Simulation summary

[PBE-D3(BJ)] STF-type SiO2 at 310 K and 2.2 bar: energy relative to quartz = 10.8 kJ/mol per T
[r2SCAN meta-GGA] Nd2O2(CN2) (neodymium dioxymonocyanamide) in P-3m1, #164: volume = 16 Å3/atom
[a learned potential, on slabs that it relaxed and DFT didn't] BaGaGeH in P3m1, #156, face: (0 0 1): weighted surface energy ⟨γ⟩ from the Wulff construction (slabs optimised with an ML potential, not with DFT) = 0.90 J/m2, relative area of the predominant {hkl} family on the equilibrium crystal shape (ECS), from MLIP-optimized slabs without DFT reoptimization = 37 %, Wulff shape flatness (MLIP-relaxed slabs, no DFT relaxation) = 1.01, Wulff shape elongation (MLIP-relaxed slabs, no DFT relaxation) = 1, Wulff shape sphericity (MLIP-relaxed slabs, no DFT relaxation) = 0.96, A({001})/A_total in the Wulff construction (slabs relaxed by MLIP only, not DFT) = 13 %
[r2SCAN meta-GGA] Er2Ru2Tl in Cmmm, #65: E_form = -0.3 eV atom⁻¹
[r2SCAN meta-GGA] Pb2LaF7 in Cm, #8: magnetic moment per atom = 0.0 μ_B/atom
[HSE06, with the vacuum from r2SCAN+rVV10] ThNI (thorium nitride iodide) in R-3m, #166, (0001) face: IP_HSE06 = 6.53 eV, EA (HSE06) = 3.77 eV
[vdW-DF-cx] CdI2-type palladium ditelluride: magnetic moment per atom = 0.0 μ_B/atom
[r2SCAN meta-GGA] BaLa2Cu6 in P6/mmm, #191: volumetric mass density = 6.68 g/cm^3, signed distance to the hull of all other phases (positive above) = 24 meV per atom, energy of cohesion = 3.82 eV atom⁻¹, total density of states (TDOS) at E_F = 0.67 per eV per atom
[r2SCAN+rVV10] Ba3PtN in Pnma, #62: volume = 28 Å3/atom
[GGA-PBEsol] Gd2Pt in Pnma, #62, compare: elements: volume calculated with the PBEsol functional = 24.62 Å3/atom, energy of formation ΔE_f (GGA-PBEsol) = -0.859 eV atom⁻¹, maximum local magnetic moment (PBEsol) = 6.99 μ_B; vs measured: volume = 25.52 Å³/atom (diffraction)
[r2SCAN+rVV10] αII-vanadyl phosphate: volume = 11 Å3/atom; vs measured: VO(PO4) (Pnma): volume = 11.87 Å³/atom (diffraction)
[an optimally tuned hybrid (PBE-based, with a spin-orbit correction)] Pb2PdCl6 in C2/m, #12: offset of the lowest direct gap above the band gap, calculated with the optimally tuned hybrid = 0.06 eV
[HSE06+D3] Zn2ZrTiN4 in Pc: volume = 12 Å3/atom
[r2SCAN+rVV10] Na3DyCl6 in P-31c, #163: E_form = -2.4 eV atom⁻¹
[r2SCAN+rVV10] Li3VS4 in P-43m, #215: E_form = -1.2 eV atom⁻¹
[a calculation of Ce³⁺'s light (PBEsol ΔSCF and a learned potential's force constants)] BaLaBrF4 in R3m, #160: width of each of the two Ce³⁺ emission bands at room temperature = 257 meV
[GGA-PBE] F–Si–O–Si–CH3 dimers at +1% strain: strain and crowding energy E_strain+crowding = 0.02 eV per dimer
[r2SCAN meta-GGA] La2MgNi2 in P4/mbm, (110) surface, no spin: surface formation energy = 1.0 J/m2
[r2SCAN meta-GGA] cubic magnesium stannide: volume = 26 Å3/atom; vs measured: volume = 25.80 Å³/atom (diffraction)
[r2SCAN meta-GGA] LaThPbAs in P4/nmm, #129, (001) face (remark: on (001), nearest to Th): energy of dissociatively adsorbed H2 with adjacent fragments, using the r²SCAN functional = 0.21 eV
[RPBE] Rh(111), 85 °C, 100 Pa (remark: counted from water less hydrogen): energy of adsorbed oxygen = 0.67 eV
[r2SCAN meta-GGA] YCoNi in Imma: computed band gap = 0.0 eV
[r2SCAN+rVV10] Sc2Pt2Hg in P4mm, #99: volumetric mass density = 12.34 g/cm^3, energy of cohesion = 5.26 eV atom⁻¹, total density of states (TDOS) at E_F = 0.491 per eV per atom
[r2SCAN meta-GGA] Cs2Pt3CdTl4 in P6/mmm, #191: volume = 39 Å3/atom